Computed values

| crystal | symmetry | case | method | remark | result | expt. |
|---|---|---|---|---|---|---|
| Ag5Cu | No. 47 | - | HSE | - | average volume per atom 16.8 Å³/atom | - |
| CrMn2Ru | No. 225 | - | GGA-PBEsol | doubtful | total magnetic moment per atom 0.98 μB per atom | - |
| Ga2B2As2PSb | P2 | - | optPBE-vdW | - | average volume per atom 19.3 Å³/atom | - |
| KRbMg3GeP4 | No. 3 | - | r²SCAN | - | maximum zone-centre vibrational frequency of the computational cell 381.4 1/cm; E_mix (ref. Rb2Mg3GeP4 and K2Mg3GeP4, both C222) 0.496 meV/atom | - |
| Pt2CuZn | No. 65 | - | r²SCAN | - | room-temperature resistivity 4.1 uOhm cm | - |
| RuPdNi2 | P4/mmm | on the lattice of MnPdNi2 | r²SCAN-L | - | total magnetic moment per atom 0.91 μB per atom | - |
| cubic Sr2Si | No. 225 | -0.8% biaxial strain in the (001) plane | GGA-PBEsol | - | average volume per atom 35.1 Å³/atom | unstrained Sr2Si (Pnma): volume = 33.35 Å³/atom (diffraction) |
| ZrS2 | No. 166 | +1% biaxial strain in the (0001) plane | HSE06+D3(BJ) | - | computed E_g (direct) 2.111 eV; strain energy E_s 2.286 meV/atom; average of the two in-plane principal stresses (tension taken as positive) 1.678 GPa | - |
| Y2AlGaW2O12 | No. 147 | - | r²SCAN | - | ε_s 16.9 | - |
| Cs4Rb2PAs | No. 187 | - | PET-OMAD-S (machine-learned potential) | without LO-TO splitting | highest optical phonon frequency at Γ 123 1/cm | - |
| La2Ge2Te | No. 166 | - | r²SCAN | - | electronic DOS in a window of about ±0.2 eV centered on the Fermi energy 0.380 states/eV per atom | - |
| η-Ti3N2 | - | - | r²SCAN | - | electronic DOS in a window of about ±0.2 eV centered on the Fermi energy 0.406 states/eV per atom | - |
| Ti2MoAl2 | No. 12 | - | GGA-PBEsol | - | lowest zone-center optical phonon frequency (negative if imaginary) 151.2 1/cm; dimensionless electron–phonon coupling λ_el-ph 0.455; electronic mean free path ℓ at room temperature 3.632 nm | - |
| SrIn2O4 | Pnma | -1.2% uniaxial strain along [001] | GGA-PBEsol | - | computed E_g (direct) 2.002 eV | unstrained SrIn2O4 (orthorhombic, Pnma): band gap = 3.67 eV (powder, diffuse reflectance) |
| Nb2W2MoC5 | No. 156 | - | GGA-PBEsol | - | electronic DOS in a window of about ±0.2 eV centered on the Fermi energy 0.421 states/eV per atom; isotropic shear modulus μ (Hill approximation) 195.5 GPa; Young's modulus E in the Hill approximation 493.9 GPa; C11 587.1 GPa; C12 234.4 GPa; C13 162.4 GPa | - |
| Mo3Al2 | P4/mbm | - | GGA-PBEsol | - | average volume per atom 15.0 Å³/atom | - |
| Pd6InSn | No. 225 | - | rev-vdW-DF2 | doubtful: it includes the strain energy of another functional's geometry | heat of formation -0.37 eV/atom | - |
| ZrNi2P2 | No. 139 | +0.5% biaxial strain in the (100) plane | LDA | - | electronic DOS in a window of about ±0.2 eV centered on the Fermi energy 0.402 states/eV per atom | - |
| Cd4ZnSe5 | No. 119 | - | GGA-PBEsol | without LO-TO splitting | highest optical phonon frequency at Γ 209 1/cm | - |
| SnSi3 | No. 63 | -2.25% biaxial strain in the (100) plane, other dimensions held | r²SCAN | - | electronic DOS in a window of about ±0.2 eV centered on the Fermi energy 0.144 states/eV per atom; average of the two in-plane principal stresses (tension taken as positive) -4.011 GPa | - |
| KNa3TiS4 | No. 215 | - | PET-MAD-S 1.6+D3(BJ) (machine-learned potential) | - | average volume per atom 31.0 Å³/atom | - |
| Nb2Pd3 | No. 71 | -3% uniaxial strain along [010] | r²SCAN+SOC | - | electronic DOS in a window of about ±0.2 eV centered on the Fermi energy 0.689 states/eV per atom; strain energy E_s 7.142 meV/atom; uniaxial normal stress (compression negative) -4.828 GPa | - |
| HfZr5Al3N3 | No. 8 | - | GGA-PBEsol | - | average volume per atom 16.0 Å³/atom | - |
| InAlPSb | No. 160 | - | r²SCAN | - | lattice parameter along the a axis 4.254 Å; c-axis length 42.08 Å; ρ 4.448 g/cc; average nearest-neighbour interatomic distance 2.582 Å | - |
| NbRuMo | No. 156 | - | MS-PBEl | - | electronic DOS in a window of about ±0.2 eV centered on the Fermi energy 1.195 states/eV per atom; mean Fermi speed 3.860 10⁵ m/s | - |
| D022 TiAl3 | No. 139 | - | BEEF-vdW | - | average volume per atom 15.8 Å³/atom | - |
| Be2SrAs2 | No. 164 | - | PET-MAD-S 1.6 (machine-learned potential) | - | isotropic shear modulus μ (Hill approximation) 42.11 GPa; Young's modulus E in the Hill approximation 104.0 GPa; C11 131.7 GPa; C12 21.52 GPa; C13 36.77 GPa; C33 136.5 GPa | - |
| BeZnSe2 | No. 115 | - | PET-MAD-S 1.6 (machine-learned potential) | - | average volume per atom 19.8 Å³/atom | - |
| FeAgO4 | No. 82 | on the lattice of RuAgO4 | MACE-MPA-0 (machine-learned potential) | without LO-TO splitting | highest optical phonon frequency at Γ 490 1/cm | - |
| Pb2Sn2S3Se | No. 166 | -4.5% uniaxial strain along [0001] | optPBE-vdW | - | lowest zone-center optical phonon frequency (negative if imaginary) -40.52 1/cm | - |
| KInP2S6 | No. 44 | - | GGA-PBEsol | - | average volume per atom 24.0 Å³/atom | - |
| LaLuV2O8 | No. 119 | - | MS0 | - | heat of formation -3.17 eV/atom | - |